compound, symmetry, measured, theory, calculated band gap Eg [eV]
RuZn4, I4/m, -, r2SCAN, 0.00
tetragonal RbLaS4 (rubidium lanthanum sulfide), "P4/nbm, no. 125", -, an optimally tuned hybrid with spin-orbit coupling, 2.91
monoclinic ZnCu2SiSe3S, "Cm, no. 8", -, HSE06+D3, 1.96
triclinic Ca7Zn24SnO32 (calcium zinc tin oxide), "P1, no. 1", -, B3LYP, 1.66
rhombohedral Cd3Al2Se6 (cadmium aluminum selenide), "R3, no. 146", -, HSE06, 2.41
tetragonal Th3RuTe2 (thorium ruthenium telluride), "P4/mmm, no. 123", -, HSE06, 0.00
KCdCl3, Pnma, -, HSE06+D3, 5.11
cubic ordered GaAs0.75P0.25, "P-43m, no. 215", "GaAs0.75P0.25 (alloy, F-43m): band gap = 1.72 eV (film, photoluminescence)", r2SCANh, 1.81
orthorhombic InZnAsSe, "I212121, no. 24", -, HSE06, 1.10
monoclinic Sr3CaV12O32 (strontium calcium vanadium oxide), "C2/m, no. 12", -, r2SCAN+U, 0.96
TiNb7Si8O32, I-42m, -, HSE06, 0.80
tetragonal Hf3SiO8, "I-42m, no. 121", -, HSE06, 6.32
orthorhombic Rb2CrF8 (rubidium chromium fluoride), "Pnma, no. 62", -, HSE06, 2.17
orthorhombic Rb3InSb2 (rubidium indium antimonide), "Ibam, no. 72", -, G0W0 with spin-orbit coupling, 1.42
MgSO4, Pnma, -, HSE06, 7.90
orthorhombic calcium orthogermanate, "Pnma, no. 62", -, HSE06, 5.45
monoclinic Mg2CdTe3 (magnesium cadmium telluride), "Cc, no. 9", -, HSE06+D3, 2.87
monoclinic yttrium orthosilicate, "C2/c, no. 15", -, HSE06, 6.17
monoclinic TaMgLaCaO6, "Pc, no. 7", -, HSE06, 5.88
orthorhombic ordered ZnTe0.75S0.25, "Pmm2, no. 25", -, HSE06, 1.90
cubic ordered Ba0.25Sr0.75O, "Pm-3m, no. 221", -, PBE0, 4.65
triclinic magnesium pyrosulfate, "P-1, no. 2", -, r2SCAN, 6.62
rhombohedral BiGeTe3, "R-3, no. 148", -, evGW0, 0.69
orthorhombic yttrium diselenide, "Immm, no. 71", -, HSE06, 0.90